{"formula": "O4SnZr", "sg": "P-3m1", "case": "P_O center (next to 3 Sn), on 1 of 16 sublattice sites", "xc": "LDA", "remark": "doubtful: it includes the strain energy of another functional's geometry", "substitution energy [eV]": 5.00}
{"formula": "AlCu", "sg": "P-6m2", "xc": "LDA", "remark": "doubtful: it includes the strain energy of another functional's geometry", "heat of formation [eV atom⁻¹]": -0.13, "expt.": "AlCu (C2/m): formation enthalpy -9.5 kcal/mol (298 K)"}
{"formula": "O4SeZn", "sg": "P2/c", "xc": "PBE", "calculated energy gap [eV]": 0.41}
{"formula": "froodite (Bi2Pd)", "case": "(001) face, film thickness 11.2 Å", "xc": "PBE", "remark": "doubtful", "DOS within ~0.2 eV of EF [states/eV per atom]": 0.502}
{"formula": "BiGe2SbTe5", "sg": "Cm", "case": "(010) face, film thickness 9.1 Å", "xc": "LAK", "remark": "doubtful: it includes the strain energy of another functional's geometry", "surface formation energy [J/m2]": 0.15}
{"formula": "Cl6Cs2Re", "sg": "Fm-3m", "case": "Ga_Re center, on 1 of 4 sublattice sites", "xc": "r2SCAN", "substitution energy [eV]": -0.36}
{"formula": "TaSn2S5Se", "case": "sheet", "xc": "r2SCAN", "work function [eV]": 5.78}
{"formula": "GeMoSi5W2", "sg": "P1", "case": "Al_Ge center, on 1 of 4 sublattice sites", "xc": "PBEsol", "cell parameter a [Å]": 4.555, "b-axis length [Å]": 4.542, "c-axis lattice parameter [Å]": 6.435, "average distance from the dopant site to its 10 nearest neighbors [Å]": 2.637, "ΔV_atom/V_atom [%]": -0.077}
{"formula": "GeO4Si", "sg": "Cmmm", "case": "(100) face, film thickness 15.3 Å", "xc": "PBE", "calculated energy gap [eV]": 2.52}
{"formula": "hexagonal Laves phase Al2Zr", "case": "Si_Al center (site 1 of 2), on 1 of 24 sublattice sites", "xc": "MACE-MPA-0 (machine-learned potential)", "substitution energy [eV]": 0.17}
{"formula": "2H-Te2W", "sg": "P63/mmc", "case": "nanosheet, 2 monolayers", "xc": "B3LYP", "conduction band minimum below the vacuum level [eV]": 3.25}
{"formula": "CoFe7Ni6", "sg": "P4/mmm", "xc": "PBEsol", "cell parameter a [Å]": 2.465, "c-axis lattice parameter [Å]": 24.74}
{"formula": "GeSe2", "sg": "Fdd2", "case": "(010) face, film thickness 15.7 Å", "xc": "TPSS", "calculated min. direct gap [eV]": 1.525, "expt.": "bulk GeSe2 (P21/c): band gap 2.5 eV (crystalline)"}
{"formula": "BaMn2Sb2", "sg": "I4/mmm", "case": "(101) face, film thickness 4.2 Å", "xc": "PBE", "remark": "not the ground state", "calculated energy gap [eV]": 0.00, "expt.": "bulk BaMn2Sb2 (tetragonal ThCr2Si2-type, I4/mmm): band gap 0.41 eV (four-probe electrical resistivity)"}
{"formula": "Hg2Rb", "sg": "Imma", "case": "(100) face, film thickness 5.3 Å", "xc": "PBE", "calculated energy gap [eV]": 0.00}
{"formula": "Al3Mg5", "sg": "C2", "case": "Cd_Mg center (site 3 of 3), 20% Cd doping", "xc": "LAK", "DOS within ~0.4 eV of EF [states/eV per atom]": 0.372}
{"formula": "FeMoSi2", "sg": "P21", "xc": "PET-OMat-S (machine-learned potential)", "lowest q = 0 optical phonon frequency ν_opt (minus sign if imaginary) [cm-1]": 138.9}
{"formula": "Cl2NbS2", "sg": "C2/m", "case": "nanosheet, 1L", "xc": "PBE0@PBE", "ionization potential (IP) [eV]": 6.38}
{"formula": "BiO4Ta", "sg": "I41/amd", "xc": "PBE", "V/N [A^3/atom]": 16.2, "expt.": "BiO4Ta (Pnna): volume 13.72 Å³/atom (diffraction)"}
{"formula": "Te-I", "case": "(0001) face, film thickness 8.0 Å", "xc": "PBEsol", "remark": "doubtful", "nearest-neighbor distance averaged over all atoms [Å]": 2.902, "shortest nearest-neighbor distance [Å]": 2.902}
{"formula": "alpha-MoCl3", "sg": "C2/m", "case": "sheet, 2 layers", "xc": "HSE06@PBE", "conduction band minimum below the vacuum level [eV]": 4.27}
{"formula": "Hf3S3Se5Zr", "case": "nanosheet", "xc": "PBE0@PBE", "ionization potential (IP) [eV]": 6.61}
{"formula": "CdSn3O4", "sg": "Amm2", "xc": "PBE+D3(BJ)", "V/N [A^3/atom]": 17.2}
{"formula": "N2NbTa", "sg": "Pmm2", "case": "P_N center (next to 2 Nb and 4 Ta), on 1 of 16 sublattice sites", "xc": "PBE", "remark": "doubtful: it includes the strain energy of another functional's geometry", "substitution energy [eV]": 2.68}